With DFT (LDA), we obtain for rubidium graphite in Fddd, orthorhombic (at 16 GPa) (remark: doubtful) an electronic DOS in a window of about ±0.4 eV centered on the Fermi energy of 0.163 states/eV per atom. With DFT (LDA), we obtain for In2Al5 in C2/m (+1% biaxial strain in the (100) plane) a longest center-to-vertex distance in the Al coordination polyhedron of 3.241 Å and a lattice strain Δd/d0 of the (100) planes of -0.925 %. Calculations on beta-quartz silica with PBEsol+D3 yield a relative total energy (P41212 phase taken as zero) of 18.36 meV atom⁻¹. Calculations on AlInSb₂ in P3m1, trigonal with PET-OMat-S (machine-learned potential) yield a mean atomic volume of 33.3 Å3/atom. With SevenNet-0 (machine-learned potential), we obtain for Co2Pd3Ni3Ge8 in Pm (-0.8% biaxial strain in the (100) plane) a mean atomic volume of 14.5 Å3/atom. With SevenNet-0 (machine-learned potential), we obtain for Co₃Fe₄Ni in Cmmm, orthorhombic (+1.5% uniaxial strain along [010], other dimensions held) (remark: doubtful: it relaxed to a cell whose proportions differ from the given one's by over 8%) a σ (uniaxial, tension positive) of 1.859 GPa. With GFN1-xTB (tight binding), we obtain for Si₃Sn in R3m, rhombohedral a C44 of 27.55 GPa. With MACE-MPA-0 (machine-learned potential), we obtain for Cd₂GeO₈Sn₂ in C2/m, monoclinic a K0 of 110 GPa. With PBE+U, we obtain for C₄EuMo in Pbam, orthorhombic an a of 7.864 Å, a unit-cell edge length b of 11.95 Å and a lattice constant c of 3.108 Å. Calculations on B₂CoFe in P2₁/m, monoclinic (-0.8% biaxial strain in the (001) plane) with PET-OMat-S (machine-learned potential) yield an E(ε) − E(0) of 1.462 meV atom⁻¹ and an average in-plane normal stress (+ tensile, − compressive) of -3.745 GPa. Calculations on CNZr₂ in P4/mmm, tetragonal (-1.5% uniaxial strain along [001]) with MACE-MPA-0 (machine-learned potential) (remark: without LO-TO splitting) yield a highest Γ-point phonon frequency of 452 cm⁻¹. Calculations on ScAl3N4 in Pm with DFT-r2SCAN yield a mean atomic volume of 11.3 Å3/atom. Calculations on InN₃ScY in Cmmm, orthorhombic with rSCAN (remark: doubtful: it includes the strain energy of another functional's geometry) yield a total-energy difference E − E(ordered I4mm) of 11.87 meV atom⁻¹. Calculations on rubidium hydrogen sulfate in P2₁/c, monoclinic with DFT-PBEsol yield a ρ of 2.958 g/cm^3, an avg. NN distance rNN of 1.539 Å, an a of 7.811 Å, a unit-cell edge length b of 5.699 Å, a lattice constant c of 10.66 Å and a conventional unit cell angle β of 120.2 deg. When it is measured, the density is 2.892 g/cm³ (289 K). With HSE03, we obtain for a free-standing 2D crystal of Br₆Mg₂Sn (-0.8% biaxial strain in its plane) an EA of 3.17 eV. Calculations on 3R-MoSSe in R3m, rhombohedral (-3% biaxial strain in the (0001) plane) with PBE+D3(BJ) yield a mean atomic volume of 17.5 Å3/atom. Calculations on indium phosphide in P6₃/mmc, hexagonal with PET-MAD-S 1.6 (machine-learned potential) yield a formation energy per atom of -0.01 eV atom⁻¹. Experiment gives InP (sphalerite, F-43m) a formation enthalpy of -22 kcal/mol (298 K). Calculations on Al₂AsGaSb₂ in Imm2, orthorhombic with DFT-PBEsol (remark: without LO-TO splitting) yield a highest Γ-point phonon frequency of 347 cm⁻¹. With HSEsol, we obtain for a sheet of GeSSe (remark: doubtful) a VBM depth below vacuum of 6.22 eV. Calculations on Al₅CuNi₄ in P4/m, tetragonal with WC yield a calculated energy gap of 0.00 eV. With revPBE, we obtain for IrNiPt₂Si₄ in Pm, monoclinic (remark: doubtful: it includes the strain energy of another functional's geometry) a formation energy per atom of -0.58 eV atom⁻¹. Calculations on PdSi₄TaTi₂ in Pmmm, orthorhombic (at 20 GPa) with TPSS yield a calculated energy gap of 0.00 eV. With DFT-PBE, we obtain for a free-standing 2D crystal of HfS₄Zr a calculated energy gap of 1.21 eV. With DFT-r2SCAN, we obtain for Ge₃Si₇ in Imm2, orthorhombic a mean atomic volume of 20.9 Å3/atom. Calculations on ReSe₄W in P6̄m2, hexagonal (at 6 GPa) with r²SCAN+rVV10 yield an electronic DOS in a window of about ±0.2 eV centered on the Fermi energy of 0.534 states/eV per atom. Calculations on SiCO4 in P2 (+3% biaxial strain in the (001) plane) with DFT-PBEsol yield a longest center-to-vertex distance in the Si coordination polyhedron of 1.650 Å and a lattice strain Δd/d0 of the (001) planes of -1.604 %. Calculations on Co₂Ta in Fd3̄m, cubic with DFT-PBE yield an electronic DOS in a window of about ±0.2 eV centered on the Fermi energy of 1.473 states/eV per atom, a spin polarization around the Fermi energy of -9.40 % and a maximum local spin moment of 0.178 μ_B. With DFT (LDA), we obtain for Na6Cl5Br in Cmmm a CBM effective mass of 0.37 mₑ. Calculations on S₆Sn₂V in P3̄m1, trigonal (-1% biaxial strain in the (0001) plane) with PBE+D3(BJ) yield a mean atomic volume of 20.4 Å3/atom. Calculations on Ga₃InSe₄ in Cm, monoclinic with r²SCAN+D3(BJ) yield an a of 16.46 Å, a unit-cell edge length b of 3.815 Å, a lattice constant c of 6.622 Å, a ρ of 5.159 g/cm^3, an avg. NN distance rNN of 2.473 Å and a conventional unit cell angle β of 97.93 deg. With DFT-PBEsol, we obtain for nickel tantalate in P1̄, triclinic (+2% biaxial strain in the (001) plane, other dimensions held) a maximum local spin moment of 1.525 μ_B, an E(ε) − E(0) of 6.314 meV atom⁻¹ and an average in-plane normal stress (+ tensile, − compressive) of 3.867 GPa. As measured, unstrained NiTa2O6 (P42/mnm) has an ordered moment of 1.6 μB (for Ni, 1.5 K, neutron powder diffraction). Calculations on YBa2Cu3O7 in Pmmm with DFT-PBEsol (remark: doubtful) yield an electronic DOS in a window of about ±0.4 eV centered on the Fermi energy of 0.384 states/eV per atom.